Calculated properties

Crystal & Symmetry & Case & Theory & V/N [Å3/atom] & experiment \\
\hline
Na$_{2}$SnBrI$_{3}$ & I4mm & at a pressure of 3 GPa & GGA-PBEsol & 36.0 & - \\
TiHfN2 & R-3m & at 4 GPa & PET-MAD-S 1.6 (machine-learned potential) & 10.4 & - \\
CsGeBiI$_{6}$ & P$\bar{3}$1c & - & MACE-MPA-0 (machine-learned potential) & 53.3 & - \\
CsRb$_{2}$MnO$_{4}$ & I$\bar{4}$2m & - & GGA-PBEsol & 21.0 & - \\
Xe & Im-3m & - & SCAN+rVV10 & 58.3 & - \\
ordered ScAs$_{0.5}$Sb$_{0.5}$ & R$\bar{3}$m & (10$\bar{1}$0) in-plane biaxial strain of +0.75% & r²SCAN & 23.2 & - \\
cesium lead iodide dibromide & Cmc2$_{1}$ & - & HSE & 42.7 & - \\
Sc$_{3}$Zn$_{4}$Si$_{4}$ & Immm & -3.6% [010] uniaxial strain & PET-OMAD-S (machine-learned potential) & 15.7 & - \\
NaBa$_{2}$Fe$_{2}$N$_{3}$ & C2/c & - & MACE-MPA-0 (machine-learned potential) & 18.3 & - \\
InGa$_{3}$PSb$_{3}$ & Amm2 & - & r²SCAN & 28.0 & - \\
InB$_{3}$N$_{4}$ & R3m & - & SCAN+rVV10 & 7.9 & - \\
L10 VRh & - & +1% [100] uniaxial strain & PET-OMat-S (machine-learned potential) & 13.8 & unstrained VRh (P4/mmm): volume 13.58 Å³/atom (diffraction) \\
ZrTi2Mo & P4/mmm & - & SCAN & 18.0 & - \\
CsNa$_{2}$As & R3m & - & r²SCAN & 37.1 & - \\
NbCo$_{3}$Si$_{5}$ & I$\bar{4}$m2 & - & PET-OMat-S (machine-learned potential) & 13.7 & - \\
Au2CuIn4 & R-3m & - & r²SCAN & 21.9 & - \\